Simulation summary

compound	space group	system	theory	remark	result	experiment
trigonal Sn$_2$Ge$_3$Si$_3$	P3m1, #156	-	MACE-MPA-0 (machine-learned potential)	-	volume 24.9 Å^3/atom	-
tetragonal CoO	P4$_2$/mmc, #131	-	DFT-PBE	-	near-Fermi-level density of states (DOS, window half-width ≈ 0.2 eV) 1.227 states/eV per atom; Fermi velocity averaged over the Fermi surface 1.442 10⁵ m/s; spin polarization near the Fermi level -68.76 %; largest single-site spin moment (m$_{max}$) 0.439 Bohr magnetons	CoO (NaCl type): ordered moment = 3.8 μB (for Co, low temperature, type 2 structure, moment 11.5 deg from [001], neutron diffraction)
orthorhombic ZrS$_2$	Pca2$_1$, #29	uniaxial strain ε = -1.5% along [100]	DFT-PBEsol	without LO-TO splitting	top zone-centre optical mode 383 cm^-1	unstrained ZrS2 (1T trigonal (phase I), P-3m1): highest zone-centre phonon = 332.7 cm⁻¹ (powder, Raman scattering)
tetragonal MgCu$_2$Te$_2$	P$\bar{4}$m2, #115	-	PET-OMAD-S (machine-learned potential)	without LO-TO splitting	top zone-centre optical mode 254 cm^-1	-
ScGa2PO7	Cm	-1.5% uniaxial strain along [010]	DFT (LDA)	-	volume 11.3 Å^3/atom	-
hexagonal Mg$_7$Ti	P$\bar{6}$m2, #187	under biaxial strain of -0.75% in the (0001) plane	AM05	-	near-Fermi-level density of states (DOS, window half-width ≈ 0.2 eV) 0.676 states/eV per atom; spin polarization near the Fermi level 6.89 %; largest single-site spin moment (m$_{max}$) 1.203 Bohr magnetons	-
tetragonal Ti$_2$Mo$_2$VN$_5$	I4mm, #107	-	DFT-PBEsol	-	near-Fermi-level density of states (DOS, window half-width ≈ 0.2 eV) 0.492 states/eV per atom	-
rhombohedral Cu$_3$NbSe$_3$S	R3m, #160	under biaxial strain of +2% in the (11$\bar{2}$0) plane	RPBE	-	calculated smallest direct gap 1.864 eV	-
θ-CuGa$_2$	P4/mmm, #123	under biaxial strain of -0.75% in the (001) plane	MACE-MPA-0 (machine-learned potential)	-	volume 15.6 Å^3/atom	unstrained CuGa2 (P4/mmm): volume = 15.59 Å³/atom (diffraction)
rhombohedral ZrTa$_3$C$_4$	R$\bar{3}$m, #166	-	DFT-r2SCAN	-	volume 11.5 Å^3/atom	-
hexagonal AlBNAs	P$\bar{6}$m2, #187	uniaxial strain ε = +1% along [11$\bar{2}$0]	PET-OMat-S+D3(BJ) (machine-learned potential)	-	volume 14.9 Å^3/atom	-
trigonal ScGa$_4$AlN$_6$	P3m1, #156	-	DFT-PBE	-	volume 12.1 Å^3/atom	-
trigonal GeTiO$_4$	P312, #149	under biaxial strain of -1% in the (0001) plane	DFT-PBEsol	-	volume 21.0 Å^3/atom	-
cubic PbSn	Pm$\bar{3}$m, #221	-	LDA (VWN)	-	near-Fermi-level density of states (DOS, window half-width ≈ 0.2 eV) 0.595 states/eV per atom; Fermi velocity averaged over the Fermi surface 11.79 10⁵ m/s	-
monoclinic In$_3$Al$_5$Sb$_8$	Cm, #8	under biaxial strain of +1% in the (010) plane	DFT-PBEsol	-	strain-induced change in total energy 1.873 meV atom⁻¹; mean in-plane normal stress in the tension-positive convention 0.958 GPa	-
TiTaSi4	P21/m	-	DFT-PBEsol	-	volume 14.3 Å^3/atom	-
rhombohedral CdCrS$_2$	R3m, #160	-	DFT-r2SCAN	-	near-Fermi-level density of states (DOS, window half-width ≈ 0.2 eV) 0.490 states/eV per atom; Fermi velocity averaged over the Fermi surface 2.946 10⁵ m/s; spin polarization near the Fermi level 100 %; largest single-site spin moment (m$_{max}$) 3.663 Bohr magnetons	-
BaSrPtO4	I4mm	-	DFT-PBE	-	formation energy -1.82 eV per atom	-
hexagonal TaHf$_5$	P$\bar{6}$2m, #189	-	DFT-PBE	-	volume 21.9 Å^3/atom	-
SnGe9	Imm2	-	DFT-PBEsol	-	near-Fermi-level density of states (DOS, window half-width ≈ 0.2 eV) 0.032 states/eV per atom	-
tetragonal CaSrZr$_2$O$_6$	P4/mmm, #123	-	MACE-MPA-0+D3(BJ) (machine-learned potential)	-	volume 14.4 Å^3/atom	-
SrCaTa2O6	Imm2	-	DFT-r2SCAN	-	volume 12.8 Å^3/atom	-
BiSbI$_6$	-	nanosheet	DFT-PBEsol	-	VBM depth below vacuum 6.22 eV	-
B11 TiAg	-	-	DFT-PBEsol	-	volume 16.6 Å^3/atom	TiAg (P4/mmm): volume = 17.17 Å³/atom (diffraction)